Crystal & Space group & Case & experimental value & Method & Remark & Result \\
\hline
hexagonal tantalum niobium titanium nitride TaNbTiN₃ & P6̄m2 & +2% [112̄0] uniaxial strain & - & PBE & - & lattice constant a 2.971 angstrom; c 16.27 angstrom; density ρ 9.591 g/cm3; average distance from each atom to its closest neighbor 2.171 angstrom; distance from tantalum to the closest atom in its first coordination shell 2.171 angstrom; longest Ta bond length in the first coordination shell 2.227 angstrom \\
Sb2S3 & - & sheet, -0.8% uniaxial strain along a shortest lattice vector & - & PBE+D4 & - & E(ε) − E(0) 0.400 meV/atom; uniaxial stress (tension positive) -0.616 N/m \\
trigonal Mo₂S₃Se₅W₂ & P3m1 & (0001) plane strained biaxially by -1% & - & GLLB-SC & - & electron effective mass 0.56 m_0 \\
Ga3PAs2 & I-4m2 & - & - & PBE & - & elastic Debye temperature θ_D 353.9 K \\
α-cristobalite SiO2 & P41212 & +1.12% shear strain between [110] and [001] & unstrained SiO2 (amorphous, fused silica): band gap 9.0 eV (298 K) & HSE06@PBE & - & calculated band gap 7.40 eV \\
tetragonal Fe-Co-Ni compound Fe₃Co₂Ni & P4/mmm & +1.8% shear, axes [100] and [001] & - & r2SCAN & - & DOS near E_F (about ±0.2 eV) 0.827 states/eV per atom; spin polarisation near the Fermi level -66.59 %; maximum spin magnetic moment on a single atom 3.055 μB; E(ε) − E(0) 1.484 meV/atom; shearing stress (τ) 2.310 GPa \\
orthorhombic Cd₂O₈SSe & Amm2 & +1.6% (001) biaxial strain, out-of-plane dimension fixed & - & PBE & - & average distance from each atom to its closest neighbor 1.696 angstrom; distance from selenium to the closest atom in its first coordination shell 1.661 angstrom; longest Se bond length in the first coordination shell 1.698 angstrom \\
Mg6SeTe5 & Cmmm & +2.4% biaxial strain in the (001) plane, other dimensions held & - & r2SCAN & - & E(ε) − E(0) 10.06 meV/atom; mean in-plane normal stress in the tension-positive convention 2.459 GPa \\
cubic perovskite GeO₃Ti & - & - & - & HSEsol & - & calculated minimum direct band gap 3.107 eV \\
rhombohedral nickel carbide & - & - & - & PBE & - & DOS near E_F (about ±0.2 eV) 0.664 states/eV per atom \\
orthorhombic cobalt nickel silicide Co₂NiSi₆ & Immm & - & - & PBEsol & - & longest Si bond length in the first coordination shell 2.691 angstrom \\
2H-copper scandium oxide & - & - & - & PBEsol & without LO-TO splitting & highest Γ-point phonon frequency 740 cm^-1 \\
CuPt-ordered InGaP2 & R3m & - & - & PBEsol & - & frequency of the lowest Γ-point optical mode (negative values denote imaginary frequencies) 62.27 cm^-1 \\
o-B₃Ni₄ & - & (001) plane strained biaxially by -2% & - & PBEsol & - & DOS near E_F (about ±0.4 eV) 0.336 states/eV per atom; E(ε) − E(0) 9.262 meV/atom; mean in-plane normal stress in the tension-positive convention -9.225 GPa \\
cubic CaMoO₃ & - & at 6 GPa & - & PBE & - & frequency of the lowest Γ-point optical mode (negative values denote imaginary frequencies) -43.00 cm^-1 \\
cubic Ni-Fe compound Ni₃Fe & Fm3̄m & - & - & PBE & - & density ρ 8.590 g/cm3; average distance from each atom to its closest neighbor 2.442 angstrom; lattice constant a 5.639 angstrom; minimum pair distance r_min around Ni sites 2.442 angstrom \\
CsCl-type MnNi & - & - & volume 13.23 Å³/atom (diffraction) & SevenNet-0 (machine-learned potential) & - & atomic volume 12.4 A^3/atom \\
trigonal molybdenum sulfide selenide & P3̄m1 & (0001) plane strained biaxially by -0.8% & - & GFN1-xTB (tight binding) & doubtful: it relaxed to a cell whose proportions differ from the given one's by over 8% & atomic volume 18.7 A^3/atom \\
rhombohedral bismuth gallium oxide BiGaO₃ & R3̄c & using the InGaO₃ cell parameters & - & PBE & - & frequency of the lowest Γ-point optical mode (negative values denote imaginary frequencies) -137.1 cm^-1 \\
trigonal cadmium cobalt oxide CdCo₃O₄ & P3m1 & - & - & HSE03 & not the ground state & net magnetic moment μ 1.12 μB per atom \\
cubic potassium hexachlororhenate & - & - & ordered moment 2.6 μB (for Re, neutron diffraction) & PBEsol & - & directional harmonic mean hole mass ⟨1/m_h*⟩⁻¹ 1.742 m_0; maximum spin magnetic moment on a single atom 2.293 μB \\
orthorhombic Ag₂GePbTe₄ & Ama2 & - & - & PBEsol & doubtful: the gap is so narrow that the bands may be inverted & directional harmonic mean hole mass ⟨1/m_h*⟩⁻¹ 0.161 m_0 \\
tetragonal tin hafnium zirconium oxide Sn₂HfZrO₆ & P4mm & - & - & PBEsol & - & directional harmonic mean hole mass ⟨1/m_h*⟩⁻¹ 0.502 m_0 \\
Lu2ScAlO6 & R-3 & +0.75% shear strain between [1-100] and [0001] & - & PBEsol & - & E(ε) − E(0) 0.132 meV/atom; shearing stress (τ) 0.470 GPa \\
orthorhombic tungsten hafnium silicide W₅HfSi₉ & Fmm2 & - & - & PET-OMat-S (machine-learned potential) & - & bulk elastic modulus 201 GPa \\
orthorhombic mercury antimonide Hg₃Sb & Pmmm & at 2 GPa & - & PBEsol & - & density ρ 12.76 g/cm3; volume change -3.671 % \\
trigonal Hg₄SSe₃ & P3m1 & (0001) plane strained biaxially by +2.4% & - & r2SCAN & - & ε_⊥ (normal to the (0001) plane) -2.060 % \\
cubic nickel oxide & - & +2.4% (001) biaxial strain, out-of-plane dimension fixed & unstrained NiO (rocksalt (cubic), antiferromagnetic, Fm-3m): ordered moment 1.77 μB (for Ni) & PBE+U & not the ground state; doubtful & maximum spin magnetic moment on a single atom 1.816 μB \\
Cu2MnBr6 & - & sheet & - & LDA & - & net magnetic moment μ 0.33 μB per atom \\
orthorhombic hafnium niobium titanium oxide HfNb₂TiO₈ & Cmm2 & +4.5% (010) biaxial strain, out-of-plane dimension fixed & - & LAK & - & net magnetic moment μ 0.17 μB per atom \\
cubic K2SnCl6 & Fm-3m & -1% uniaxial strain along [111] & - & PBEsol & - & E(ε) − E(0) 0.261 meV/atom; stress along the uniaxial loading direction (positive for tension) -0.239 GPa \\
LiCl & P63mc & +1.5% shear strain between [0001] and [11-20] & - & PBEsol & - & E(ε) − E(0) 0.119 meV/atom; shearing stress (τ) 0.123 GPa \\